Calculated properties

[PBEsol] Th2AgSi3 (space group P-6m2): average volume per atom = 21 A^3/atom
[r2SCAN+D4] ZrCl4 (space group Fdd2): average volume per atom = 26 A^3/atom; vs observed: ZrCl4 (P2/c): volume = 27.82 Å³/atom (diffraction)
[r2SCAN] ReTc (space group Pmma): average volume per atom = 14 A^3/atom
[r2SCAN+rVV10] BeSbHBO4(OH) (space group P1): average volume per atom = 9 A^3/atom
[r2SCAN] Na2LiAs (space group P63/mmc): average volume per atom = 21 A^3/atom
[r2SCAN+rVV10] NaPF6 (sodium hexafluorophosphate) (space group P1): average volume per atom = 15 A^3/atom; vs observed: NaPF6 (Fm-3m): volume = 13.79 Å³/atom (diffraction)
[r2SCAN] Ni7Ga9 (space group P-3m1): average volume per atom = 13 A^3/atom
[r2SCAN+rVV10] NaBi3O4Cl2 (space group Amm2): average volume per atom = 18 A^3/atom
[optB86b-vdW] δ-Pd2Al3 (space group P-3m1): average volume per atom = 16 A^3/atom
[r2SCAN+rVV10] In3P2SBr (space group Pmn21): average volume per atom = 27 A^3/atom
[r2SCAN+rVV10] SnGeF4 (space group C2221): average volume per atom = 16 A^3/atom
[r2SCAN] CsBrCl4 (space group P-1): average volume per atom = 33 A^3/atom
[r2SCAN+rVV10] KVBr6 (space group Pa-3): average volume per atom = 31 A^3/atom
[r2SCAN+rVV10] Li3NbO4 (space group I-43m): average volume per atom = 9 A^3/atom; vs observed: volume = 9.30 Å³/atom (295 K, diffraction)
[r2SCAN] SrMg2Al2 (space group I4/mmm): average volume per atom = 26 A^3/atom
[rev-vdW-DF2] TlSbTe2 (space group R-3m): average volume per atom = 34 A^3/atom; vs observed: volume = 32.93 Å³/atom (diffraction)